First-principles data

HgZn3S2Se2 (Amm2) by DFT-PBEsol → volume 22.3 Å³/atom
rhombohedral InGaZnO4 (No. 160) by PET-MAD-S 1.6 (machine-learned potential) → volume 11.6 Å³/atom
GaP by DFT-PBE → volume 20.8 Å³/atom [observed: volume = 20.24 Å³/atom (diffraction)]
MoAlB MAB phase by PET-OMAD-S (machine-learned potential) → volume 11.5 Å³/atom [observed: volume = 11.61 Å³/atom (diffraction)]